We ran LDA on Ga1 N3 Sc2 (C2/m) and found that its m_e* is 0.31 m_0.
When Cd1 Ge1 Hf1 Mg1 O6 (R3) is calculated with PBE (remark: doubtful: it includes the strain energy of another functional's geometry), the formation energy from the elements is -2.3 eV/atom.
We ran GFN1-xTB (tight binding) on titanium(IV) oxide (Fd-3m) (uniaxially strained by -2.4% along [001], zero transverse strain) and found that its strain energy per atom is 3.223 meV per atom and its axial stress under uniaxial loading (tensile positive) is -2.054 GPa.
We ran vdW-DF-cx on Al5 In1 N6 (Cm) (+1.2% biaxial strain parallel to (100)) (remark: doubtful) and found that its direction-averaged hole mass m_h (harmonic mean) is 0.965 m_0.
When O6 Ru1 Sr2 Zr1 (C2/m) is calculated with PBE, the electronic density of states near the Fermi level (within about 0.2 eV) is 0.259 states/eV per atom, the spin polarisation near the Fermi level is -98.15 % and the largest local spin magnetic moment μ_spin is 1.402 μB.
We ran PBE on Hf3C2N (C2/m) and found that its electronic density of states near the Fermi level (within about 0.4 eV) is 0.191 states/eV per atom.
We ran WC on Hf1 Si8 Ti2 V1 (Pm) and found that its electronic density of states near the Fermi level (within about 0.4 eV) is 0.416 states/eV per atom.
When Lu1 N5 Sc4 (I4/m) is calculated with PBEsol (remark: without LO-TO splitting), the highest-frequency Γ mode without LO–TO splitting is 566 cm⁻¹.
We ran PET-OMAD-S (machine-learned potential) on Ga5AlAs6 (P3m1) (+2.4% biaxial strain in the (0001) plane) and found that its average volume per atom is 24 Å³ per atom.
We ran PBEsol on C54 TiSi2 (Fddd) (+3% uniaxial strain along [001]) and found that its electronic density of states near the Fermi level (within about 0.2 eV) is 0.397 states/eV per atom.
We ran PET-OMat-S (machine-learned potential) on Ba2 S6 Sb1 Sc1 (Fm-3m) and found that its compression modulus is 58 GPa.
When cubic perovskite monostrontium ruthenate is calculated with PBE (remark: not the ground state), the average volume per atom is 13 Å³ per atom. Measurements on SrRuO3 (Pnma) find a volume of 12.08 Å³/atom (diffraction).